Calculated properties

crystal & space group & case & theory & result & measured \\
\hline
Ge2SiH & P1 & scheme: MBD-FI, parts: layers & HSE06+TS (on r2SCAN+rVV10's structures) & HSE06+TS exfoliation energy 23.1 meV/Å^2 & - \\
Mg2TiNiH4 & P4/mmm, No. 123 & - & PBEsol & mass density 3.58 g/cm3; density of states at the Fermi level 0.19 per eV per atom & - \\
Sr4Bi2O & I4/mmm, No. 139 & - & HSE06 & computed smallest direct gap 1.60 eV & - \\
KTlO & C2/m, No. 12 & - & DD-r2SCANH with spin-orbit coupling & E_g^dir − E_g (DD-r2SCANH) 0.66 eV & - \\
Ca3PN & R-3c & - & r²SCAN & average volume per atom 21 A^3/atom & Ca3PN (Pm-3m): volume 21.16 Å³/atom (diffraction) \\
PbGe2S3 & Cmc21 & - & vdW-DF3-opt2 & mass density 5.45 g/cm3 & - \\
AgMgAlCl6 & P312, No. 149 & - & r2SCAN+rVV10 & CBM effective mass 0.42 m0 & - \\
K2SnGeH6 & R3m & - & r2SCAN+rVV10 & enthalpy of formation -0.1 eV/atom & - \\
Rb4Ba5W7O28 & P2 & - & r²SCAN & magnetization M 0.0 μB/atom & - \\
Cd3TeO6 (tricadmium tellurate) & R3, No. 146 & - & a calculation of effective masses (r2SCAN on HSE06's structure, without spin-orbit coupling) & lowest hole effective mass in any crystal direction 2.75 m0; effective hole mass m_h* along the direction of largest mass 5.13 m0; energy separation between the highest and second-highest valence bands at the VBM k-point 0.15 eV; smallest splitting between the lowest and next conduction bands near the conduction band minimum 4.18 eV; closest approach in energy of the top valence band to the next lower band around the VBM 0.00 eV & - \\
LuAgPb & F-43m, No. 216 & wavelength: 633, thickness: 10 & r2SCAN, for the best-conducting or the mean polarisation & energy of the first plasmon for the polarisation of highest conductivity or averaged over polarisations 11.74 eV & - \\
NaReO4 (sodium rhenate(VII)) & I4_1/a, No. 88 & - & r²SCAN & computed bandgap energy 4.1 eV & - \\